DFT results

crystal	symmetry	system	experiment	theory	remark	result
MgAgBi	P6<sub>3</sub>mc, No. 186	-	-	DFT-PBEsol	-	lowest optical phonon at the zone centre (negative if imaginary) 32.37 cm⁻¹
Ru4Cu3NiP4	P-43m	-	-	PBEsol+DMFT	-	largest lasting moment of a d shell in the paramagnet 0.064 μB; largest instantaneous moment of a d shell 1.460 μB; mass enhancement of the quasiparticles 1.125
Sc<sub>2</sub>FeRuIn<sub>2</sub>	Amm2, No. 38	-	-	DFT-HSE06	without LO-TO splitting	highest zone-center phonon frequency 292 cm-1
VRuIrGa	F-43m	at 3 GPa	-	DFT (LDA)	-	density of states within about 0.2 eV of the Fermi level 1.116 states/eV per atom; mean Fermi velocity 1.734 10⁵ m/s; spin polarisation near the Fermi level 57.01 %; largest spin moment on one atom 0.673 μB
Al<sub>2</sub>ZrO<sub>5</sub>	Cmcm, No. 63	-	-	DFT-PBEsol	-	volume 11.1 Å³/atom
ZnZr<sub>3</sub>Ti<sub>2</sub>	P4/mmm, No. 123	-	-	r2SCAN-L	-	volume 19.8 Å³/atom
Fe<sub>2</sub>Zn<sub>3</sub>	P-3m1, No. 164	-	-	PET-OMat-S (machine-learned potential)	-	bulk modulus 89 GPa
PtSi	P4/nmm, No. 129	-	PtSi (Pnma): plasma energy 3.69 eV (film, IR ellipsometry)	DFT-PBEsol	-	density of states within about 0.4 eV of the Fermi level 0.165 states/eV per atom; Drude plasma energy (mean over directions) 4.549 eV; Drude plasma energy (in the basal plane) 4.501 eV; Drude plasma energy (along c) 4.643 eV; resistivity times mean free path, ρλ (mean over directions) 23.59 10⁻¹⁶ Ω m²; resistivity times mean free path, ρλ (in the basal plane) 24.81 10⁻¹⁶ Ω m²